Simulation summary

1T-niobium(IV) sulfide | rev-vdW-DF2 | V/N: 18.9 Å^3/atom
Ni2Ge (space group P-62m), As substituting for Ge (site 1 of 2), 1 in 9 | PET-OMat-S (machine-learned potential) | ΔE_sub: 0.14 eV
La4As2SbBi (space group P2/m) | HSE06 (remark: doubtful: the average over energy may be far from the value at the Fermi level itself, and can even change the other way) | DOS near E_F (about ±0.4 eV): 0.095 states/eV per atom
Nb2WMo4 (space group Fmm2), (100)-oriented surface, 4.7 Å film | HSE06 (remark: doubtful: it includes the strain energy of another functional's geometry) | specific surface energy: 3.38 J/m2
ReGaSi (space group P4/nmm), (110)-oriented surface, 11.2 Å film | WC (remark: doubtful: it includes the strain energy of another functional's geometry) | specific surface energy: 2.17 J/m2
copper diphosphide (space group P2_1/c), (001)-oriented surface, 13.7 Å film | PBEsol | electron affinity χ: 5.18 eV
MoRu (space group C2), (100)-oriented surface, 7.0 Å film | vdW-DF-cx (remark: doubtful: it includes the strain energy of another functional's geometry) | specific surface energy: 3.35 J/m2
LaRhPdP2 (space group P4/nmm), (100)-oriented surface, 6.3 Å film | LDA (remark: doubtful: it includes the strain energy of another functional's geometry) | specific surface energy: 1.58 J/m2
MgYZn4 (space group P6/mmm) | LDA | DOS near E_F (about ±0.4 eV): 0.489 states/eV per atom
Ag6GaAl (space group P4/mmm), neutral oxygen interstitial defect (O_i), 32-atom cell, from the pure elements | PBEsol (remark: doubtful) | formation enthalpy: -1.17 eV
YCo4Sn2Ge4 (space group I-42m) | r²SCAN | DOS near E_F (about ±0.4 eV): 0.455 states/eV per atom
La4InTe3 (space group I4/mmm), lead substitutional on indium (Pb_In), 1 in 4 | r2SCAN+SOC | DOS near E_F (about ±0.4 eV): 0.465 states/eV per atom
BaTl2Cr2O8 (space group R-3m), neutral O vacancy (2-fold site), 26-atom cell, from the pure elements | HSE06 (remark: doubtful: it includes the strain energy of another functional's geometry) | formation enthalpy: 2.87 eV
BaPtZn (space group P-6m2) | MACE-MPA-0 (machine-learned potential) | B_0: 49 GPa
YbFeGe (space group C2/m) | PBEsol | V/N: 17.1 Å^3/atom [experimental value: volume 18.36 Å³/atom (diffraction)]
TiPt4S4Se6 (space group P3m1) | HSE12s | DOS near E_F (about ±0.4 eV): 0.092 states/eV per atom